{"compound": "SSiZr", "space_group": "P4/nmm", "system": "(110) in-plane biaxial strain of +1.6%", "method": "PET-MAD-S 1.6 (machine-learned potential)", "lowest Γ-point phonon frequency excluding acoustic modes (imaginary reported as negative) [cm^-1]": 127.7}
{"compound": "Sb2S3", "system": "sheet, +1% biaxial strain in its plane", "method": "BLYP+D3", "IP [eV]": 5.84}
{"compound": "Au₂GeNa₂Pb", "space_group": "Cm", "system": "(001) in-plane biaxial strain of +1.5%", "method": "DFT (PBE)", "length of lattice vector a [Å]": 11.04, "cell parameter along the b axis [Å]": 4.699, "unit cell dimension c [Å]": 7.642, "density [g/cm^3]": 8.287, "mean nearest-neighbour (NN) spacing [Å]": 2.825, "shortest Pb–X distance (X in the first shell) [Å]": 2.888}
{"compound": "Ti2AgCu", "space_group": "P4mm", "system": "+0.75% biaxial strain in the (001) plane", "method": "DFT (PBEsol)", "density of states at the Fermi energy [states/eV per atom]": 0.622, "mean magnitude of the group velocity on the Fermi surface [10⁵ m/s]": 3.667}
{"compound": "HfTe₂", "space_group": "Pa3̄", "method": "r2SCAN+D3(BJ)", "bulk modulus [GPa]": 73}
{"compound": "AgHf₂", "space_group": "Cmcm", "method": "PET-OMat-S (machine-learned potential)", "formation energy [eV per atom]": 0.08}
{"compound": "ordered InP₀.₈Sb₀.₂", "space_group": "I4̄", "method": "MACE-MPA-0 (machine-learned potential)", "lowest Γ-point phonon frequency excluding acoustic modes (imaginary reported as negative) [cm^-1]": 62.76}
{"compound": "Ba₂O₆PbZr", "space_group": "P4/mmm", "method": "DFT (PBEsol)", "bulk modulus [GPa]": 142}
{"compound": "LiFePO4", "space_group": "Pnma", "system": "-0.5% biaxial strain in the (001) plane", "expt.": "unstrained LiFePO4 (olivine, orthorhombic, Pnma): ordered moment = 4.09 μB (for Fe, quoted from earlier work)", "method": "LAK", "max. atomic spin moment ms [Bohr magnetons]": 3.675}
{"compound": "CuK₂Sb", "space_group": "Cmcm", "system": "(001) in-plane biaxial strain of +1%", "method": "DFT (PBE)", "conduction-band effective mass [mₑ]": 0.31}
{"compound": "Sn3GeO8", "space_group": "Pmmm", "system": "-0.5% biaxial strain in the (001) plane", "method": "rigid-ion Morse (force field)", "atomic volume [A^3/atom]": 11.2}
{"compound": "CdCs₂O₆Se₂", "space_group": "R3̄m", "method": "HSE06@PBE", "computed Eg [eV]": 5.56}